Computed values

Calculations on SrMg₂Sb₂ (P3̄m1) (+2% equibiaxial strain in (0001), other strain components zero) with HSE06@PBE yield a calculated minimum direct energy gap of 1.852 eV.

Calculations on zircon LuVO₄ with r2SCAN yield a calculated minimum direct energy gap of 3.257 eV. Experiment gives LuVO4 (I41/amd) a band gap of 3.79 eV (normal-incidence reflectance maximum).

With HSE06@PBE, we obtain for K₄ZnAs₂ (R3̄m) a calculated minimum direct energy gap of 1.456 eV.

With HSE06@PBE, we obtain for Rb₂SiF₆ (Fm3̄m) a calculated minimum direct energy gap of 9.588 eV.

With HSE06@PBE, we obtain for CaAlSiH (P3m1) a calculated minimum direct energy gap of 1.975 eV.

Calculations on In₂AlSb₃ (I4̄m2) (with the lattice vectors of Ga₂AlSb₃) with PBEsol yield a calculated minimum direct energy gap of 0.942 eV.

With HSE06, we obtain for Ca₂NCl (R3̄m) a calculated minimum direct energy gap of 3.496 eV.

Calculations on wurtzite AlN (P63mc) (+2% biaxial strain in the (0001) plane) with LDA yield a calculated minimum direct energy gap of 4.148 eV. As measured, unstrained AlN (P63mc) has a band gap of 6.02 eV (298 K, direct).